- 1T-SnSe2 (P-3m1, #164): LAK lattice constant a 3.905 Å, lattice constant c 6.456 Å [measured: a = 3.799 Å (CdI2 type (C6))]
- alpha-Y: revPBE+D3 elastic constant C33 85.5 GPa, elastic constant C44 26.6 GPa, elastic constant C66 27.0 GPa [measured: C33 76.9 GPa (hcp, single crystal, 300 K), C44 24.31 GPa, C66 24.7 GPa (hexagonal, single crystal, 298 K)]
- Rh (Fm-3m): LAK elastic constant C33 355 GPa, elastic constant C44 158 GPa, elastic constant C66 158 GPa [measured: C44 184 GPa (single crystal)]
- eta-Sn4Au (Ccce, #68): r2SCAN+D4 lattice constant a 6.547 Å, lattice constant b 11.798 Å, lattice constant c 6.507 Å [measured: a = 6.516 Å (298 K, Bond X-ray diffractometry, on the paper's own axes)]
- CeRu4Sb12 (Im-3): PBE lattice constant a 9.374 Å [measured: a = 9.272 Å]
- defect chalcopyrite In2HgTe4, at the r2SCAN+rVV10 geometry: QSGW theoretical least direct gap 1.64 eV [measured: band gap 0.86 eV (defect chalcopyrite (uncertain), 298 K)]
- Mo3K2O10 (C2/c, #15): BLYP theoretical least direct gap 3.35 eV
- Mn3Si (Fm-3m): r2SCAN+D3 lattice constant a 5.619 Å [measured: a = 5.726 Å (DO3, powder, X-ray diffraction)]
- AuTeI (P21/c, #14): PBEsol volume 32.6 Å³ per atom [measured: volume 32.36 Å³/atom (diffraction)]
- YAlO3 (Pnma): r2SCAN (remark: of the electrons alone, at long wavelengths) birefringence 0.0309 [measured: size of the birefringence 0.017 (single crystal, at 589 nm)]
- PtAs2 (Pa-3, #205): vdW-DF3-opt2 energy of formation -0.50 eV per atom [measured: formation enthalpy -175.7 kJ/mol (powder, 298 K, torsion effusion decomposition pressures)]
- C15 Ni2Sc: vdW-DF3-opt2 energy of formation -0.56 eV per atom [measured: formation enthalpy -129 kJ/mol (powder, direct synthesis calorimetry)]
- Rb2In2(Te4O10)(TeO3)2 (P-1), on the r2SCAN structure: an optimally tuned hybrid with spin-orbit coupling theoretical band gap 5.16 eV
- marcasite RuP2: HSEsol theoretical least direct gap 1.81 eV
- Ti3Nd2BaO10 (P21/m, #11): HSE06 (remark: it relaxed far from the starting structure; 4f levels left out) theoretical band gap 4.00 eV
- Cs2ZnGe3Te8 (P212121): PBEsol energy of formation -0.38 eV per atom
- sulvanite NbCu3Se4, r2SCAN-optimized structure: HSE06 with spin-orbit coupling theoretical least direct gap 2.71 eV [measured: smallest direct gap 2.45 eV (powder, optical absorption)]
- C15 Co2Nb (Fd-3m, #227): vdW-DF2 energy of formation -0.14 eV per atom [measured: formation enthalpy -13.7 kcal/mol, or -0.198 eV/atom (298 K)]
- tiemannite (HgSe): r2SCAN+D3 energy of formation -0.24 eV per atom [measured: formation enthalpy -58 kJ/mol, or -0.301 eV/atom (α, 298 K, average of high-temperature measurements, third law vapour pressure)]
- Pb2O3 (P21/c, #14): HSE06 volume 15.6 Å³ per atom [measured: volume 15.28 Å³/atom (diffraction)]
- rocksalt KBr (Fm-3m, #225): vdW-DF-cx volume 36.0 Å³ per atom [measured: volume 35.94 Å³/atom (diffraction)]
- zincblende BP (F-43m, #216), r2SCAN-optimized structure: mBJ theoretical band gap 1.91 eV [measured: band gap 2.0 eV (zinc blende)]
- ZrCuRbSe3 (Cmcm, #63): HSE06+D3 theoretical least direct gap 0.94 eV [measured: band gap 0.95 eV (diffuse reflectance)]
- Be2SiO4 (R-3): LDA bulk modulus 194 GPa [measured: bulk modulus 201 GPa (high-pressure X-ray diffraction)]